First-principles data

nickel arsenide on top of diamond(110) by r2SCAN with HSE06 band edges (remark: this method failed its lab check) -> electron barrier height 3.89 eV, hole barrier height 1.41 eV
thulium on top of 3C-SiC(100) by r2SCAN with HSE06 band edges (remark: this method failed its lab check; 4f levels left out) -> electron barrier height 0.42 eV, hole barrier height 1.80 eV
Rh2Si on Si(001), with segregated Te by r2SCAN with HSE06 band edges (remark: this method failed its lab check) -> electron barrier height 0.49 eV, hole barrier height 0.63 eV
crystalline Ru3Ni on amorphous ZrO2 with 2 O/nm² between them by r2SCAN with HSE06 band edges (remark: a learned potential made the glass; doubtful) -> hole barrier height 3.101 eV
scandium(0001)/1L gallium(II) sulfide contact by r2SCAN+rVV10 (remark: the sheet didn't stay whole) -> work per unit area to rigidly separate the interface 5.283 J/m2, sheet-to-surface distance 1.829 Å, work function Φ of the contact 3.748 eV, sheet-induced vacuum level shift 1.275 eV
SnS [Pnma] by HSE06 hybrid DFT -> calculated band gap with SOC 1.22 eV; vs experiment: band gap 1.01 eV (powder, diffuse reflectance spectroscopy)
tetragonal barium orthostannate (001)/tetragonal calcium hydride chloride (001) heterojunction by r2SCAN+rVV10 with HSE06 band edges -> VBO (Ba2SnO4 − CaHCl) 2.18 eV, CBO (Ba2SnO4 − CaHCl) 1.68 eV
B2 TiTc(111) grown on monoclinic arsenic telluride (001) by r2SCAN+rVV10 -> closest atomic contact across the interface 2.38 Å, interface dipole -0.01 eV
hafnium oxide with a largely disordered AgNi overlayer by r2SCAN meta-GGA (remark: a learned potential made the glass; this method failed its lab check) -> WF_eff 4.170 eV
hexagonal Pt2Si3(10-10) grown on β-Ba2TiO4(001) by r2SCAN+rVV10 -> closest atomic contact across the interface 1.65 Å, interface dipole 2.45 eV
fcc rhodium(110)/cubic aluminum phosphide (110) interface by r2SCAN+rVV10 with HSE06 band edges (remark: this method failed a lab check: a barrier's change between two metals on one substrate) -> electron barrier height 0.82 eV, hole barrier height 1.44 eV
orthorhombic Pd7Se4(010) grown on rhombohedral bismuth selenide (0001) by r2SCAN+rVV10 -> closest atomic contact across the interface 2.40 Å, interface dipole 0.01 eV
KNb0.75Sb0.25O3/KTaO3 on SrTiO3(001) by a dielectric-dependent hybrid with spin–orbit coupling (remark: this method failed a lab check: barrier for electrons) -> CBO (KTaO3 − KNb0.75Sb0.25O3) 0.594 eV
La0.5Bi0.5ScO3/LaScO3 on LaScO3(001) by a dielectric-dependent hybrid with spin–orbit coupling -> VBO (La0.5Bi0.5ScO3 − LaScO3) 0.750 eV, calculated Eg(La0.5Bi0.5ScO3) 3.846 eV, calculated Eg(LaScO3) 6.168 eV
PtTeS/platinum ditelluride heterobilayer by HSE06 with r2SCAN's spin-orbit shift (remark: unreliable, as it has next to no gap) -> calculated Eg(PtTe2) 0.646 eV, calculated Eg(PtTeS) 1.230 eV
orthorhombic cobalt monoboride (210) grown on bcc niobium(110) by r2SCAN+rVV10 -> work of separation W_sep 4.94 J/m2, closest atomic contact across the interface 2.16 Å, contact potential difference 0.66 eV
terbium on top of 3C-SiC(100) by r2SCAN with HSE06 band edges (remark: this method failed its lab check; 4f levels left out) -> electron barrier height 0.50 eV, hole barrier height 1.72 eV; vs experiment: Tb on SiC (3C): Schottky barrier for electrons 0.35 eV (n-type, as-deposited contact)
I-42d CdSnAs2(100) on P-4m2 CdZnTe2(001) [zincblende (100)], fit 3 by r2SCAN+rVV10 with dielectric-dependent hybrid r2SCAN band edges (remark: not checked against measurements) -> VBO (CdSnAs2 − CdZnTe2) 0.57 eV, CBO (CdSnAs2 − CdZnTe2) -1.05 eV
hexagonal manganese telluride (11-20)/rhombohedral calcium cyanamide (11-20) heterojunction by r2SCAN+rVV10 with HSE06 band edges -> VBO (MnTe − CaCN2) 2.15 eV, CBO (MnTe − CaCN2) -1.64 eV
amorphous Hf0.6Y0.4O1.8 on Si by r2SCAN meta-GGA (remark: a learned potential made the glass; this method failed its lab check) -> gate dielectric density 7.385 g/cm3, ε∞ of the gate dielectric 3.933
P4/nmm CaHBr(001) on Pnma GeSe(100) by r2SCAN+rVV10 -> work of separation W_sep 0.24 J/m2, closest atomic contact across the interface 3.66 Å, interface dipole -0.07 eV
cubic titanium carbide (100) grown on β-W(100) by r2SCAN+rVV10 -> work of separation W_sep 4.32 J/m2, closest atomic contact across the interface 2.17 Å, contact potential difference -0.45 eV
orthorhombic lead zirconate (011) grown on orthorhombic barium germanate (001) by r2SCAN+rVV10 -> work of separation W_sep 1.07 J/m2, closest atomic contact across the interface 2.01 Å, interface dipole 0.91 eV
InGaP (43.75% In)/Al0.375Ga0.625As0.9375P0.0625 heterostructure, strained to GaAs (001) by HSE06 with spin–orbit coupling -> CBO (Al0.375Ga0.625As0.9375P0.0625 − In0.4375Ga0.5625P) 0.142 eV, VBO (In0.4375Ga0.5625P − Al0.375Ga0.625As0.9375P0.0625) -0.239 eV, calculated Eg(In0.4375Ga0.5625P) 1.955 eV, calculated Eg(Al0.375Ga0.625As0.9375P0.0625) 1.858 eV